Simulation summary

1. AgHg2AlSe4 [I-42m], Zn substituting for Hg, 1 in 8: GW (G0W0 from r2SCAN) theoretical maximum gap around the Fermi energy 0.701 eV, theoretical occupied-unoccupied gap 0.701 eV
2. Hg4S3Te [#31]: r²SCAN atomic volume 28 Å^3/atom
3. VPd3Te8 [C2/m], Br substituting for Te (site 1 of 3), 1 in 24: GGA-PBEsol (remark: not the ground state) average DOS within approximately ±0.4 eV of the Fermi level 0.571 states/eV per atom, spin polarisation of the electronic states near the Fermi level 19.26 %, total magnetization of the cell 5.215 Bohr magnetons, largest local spin magnetic moment μ_spin 1.758 Bohr magnetons
4. Y5PdIn4(110) [#123], t_film = 5.0 Å: r²SCAN average nearest-neighbor distance ⟨dNN⟩ 3.075 Å, height difference between the highest and lowest nuclei in the film 3.154 Å, smallest interatomic separation 2.757 Å
5. YFePd6 [#123], neutral point defect V_Fe, supercell of 32 atoms: HSE average DOS within approximately ±0.4 eV of the Fermi level 0.419 states/eV per atom, spin polarisation of the electronic states near the Fermi level -38.86 %, total magnetization of the cell 14.98 Bohr magnetons, largest local spin magnetic moment μ_spin 3.939 Bohr magnetons
6. HfSeTe [#8]: r2SCAN+D3(BJ) mean interlayer distance 6.568 Å
7. InSbO3(11-20) [#160], t_film = 11.9 Å: TASK (remark: doubtful: the cells may differ in a second way, such as a distortion that only some of them made, so their differences needn't come from the stated change) valence band maximum below the vacuum level 6.8 eV
8. RbI3 [Pnma]: PET-OMat-S (machine-learned potential) enthalpy of formation -0.9 eV/atom [measured: formation enthalpy -346.4 kJ/mol (298.15 K, National Bureau of Standards evaluation of solid-state cell and decomposition-pressure data)]
9. Rb2K2BeAs2, (11-20) film, about 8 Å thick (on the ordered crystal's own axes), with Fe for the outermost Be: HISS electron affinity χ 2.1 eV
10. In2STe2 [Imm2]: HSE enthalpy of formation -0.5 eV/atom
11. HfTi7C2N2 [#25], neutral point defect V_Ti (site 2 of 5), supercell of 36 atoms: rMS-RPBEl average DOS within approximately ±0.4 eV of the Fermi level 0.628 states/eV per atom
12. Be2In4SiGeN8 [Amm2]: r2SCAN+D3(BJ) hole conductivity effective mass (directional harmonic mean) 0.391 m₀